Calculated properties

K4Na2PBi in P-6m2 was studied in WC (remark: doubtful: the gap is so narrow that the bands may be crossed or inverted), where its computed bandgap energy equals 0.06 eV.
ordered Mg0.5Cd0.5O in R-3m (biaxial ε_∥ = +2.4%, (0001) plane) was studied in PET-OMAD-S (machine-learned potential), where its lattice thermal conductivity at 300 K, averaged over x, y and z equals 5.419 W/m-K, its κ_L perpendicular to c at 300 K equals 5.439 W/m-K, its c-axis κ_lat at 300 K equals 5.379 W/m-K and its isotropic average of the lattice thermal conductivity tensor at 300 K in the absence of isotopic disorder equals 5.504 W/m-K.
Within DFT-LDA, HfCu3S4 in P-43m is found to have a DOS near E_F (about ±0.4 eV) of 0.729 states/eV per atom.
In3GaAl3As7 in R3m was studied in GGA-PBEsol, where its G_Hill equals 33.20 GPa, its Young's modulus E in the Hill approximation equals 84.84 GPa, its elastic modulus C11 equals 113.2 GPa, its elastic modulus C12 equals 40.67 GPa and its elastic modulus C13 equals 34.90 GPa.
Within GGA-PBEsol, Mg2LuNbO6 in R3 (remark: without LO-TO splitting) is found to have a highest phonon wavenumber at q = 0 (without LO–TO splitting) of 739 cm⁻¹.
Within r2SCAN-L, GaAlN2 in R-3m (at 4 GPa) is found to have a V/N of 8.7 Å³/atom.
Within BEEF-vdW, Mg3TaIr4 in P4/mmm is found to have a V/N of 15.5 Å³/atom.
Measurements on VBiO4 (C2/c) find a volume of 12.88 Å³/atom (295 K, diffraction). Within HSE06 hybrid DFT, monoclinic VBiO4 in C2/c is found to have a V/N of 12.7 Å³/atom.
Within GGA-PBEsol, Ba2Ta2O7 in Imma (keeping the Ba2Bi2O7 lattice) (remark: without LO-TO splitting) is found to have a highest phonon wavenumber at q = 0 (without LO–TO splitting) of 739 cm⁻¹.
Within r2SCAN meta-GGA, Mg3S2Se in R3m is found to have a min. optical phonon freq. at Γ (imag. as negative) of 62.14 cm⁻¹, an orientationally averaged electronic relative permittivity ε_r,∞ of 3.929, a n_avg (long-wavelength limit, mean over directions) of 1.982 and an optical birefringence (extraordinary minus ordinary) of 0.011.
Within PET-OMat-S (machine-learned potential), WMn2Pt in P4/mmm is found to have a V/N of 13.7 Å³/atom.
Within HSE06 hybrid DFT, ordered Si0.375Ge0.625 in P-43m (remark: doubtful: it includes the strain energy of another functional's geometry) is found to have a mixing energy relative to Ge and Si in the Fd-3m structure of 15.72 meV atom⁻¹.